Computed values

As measured, unstrained Na2CO3 (C2/m) has a volume of 11.56 Å³/atom (295 K, diffraction). DFT-PBE gives sodium carbonate (Na2CO3) [#12] (-1.2% biaxial strain in the (001) plane) an atomic volume of 11.8 A^3/atom. vdW-DF-cx predicts that ZnPbO2 [P4mm] (remark: doubtful: it relaxed to a cell whose proportions differ from the given one's by over 8%) has an atomic volume of 14.9 A^3/atom. DFT-r2SCAN gives LaGa2 [P6/mmm] a N(E) within ~0.2 eV of EF of 0.457 states/eV per atom and a mean Fermi speed of 5.228 10⁵ m/s. DFT-PBEsol gives InMnBr3 [R3m] (remark: not the ground state) an incompressibility of 28 GPa. PET-MAD-S 1.6 (machine-learned potential) gives InBNSb [#156] (+1.5% biaxial strain in the (11-20) plane) an atomic volume of 17.8 A^3/atom. DFT-PBEsol gives titanium tungsten niobium oxide (TiW2NbO8) [#47] (+3% uniaxial strain along [010]) an atomic volume of 11.2 A^3/atom. Experimentally, ZnF2 (P42/mnm) has a band gap of 7.0 eV. HSE06@PBE gives rutile ZnF2 [P42/mnm] a computed band gap Eg of 5.94 eV. DFT-PBEsol predicts that intermetallic ReCuPt4Ga2 [#166] (remark: doubtful) has a net magnetization of 0.06 μ_B/atom.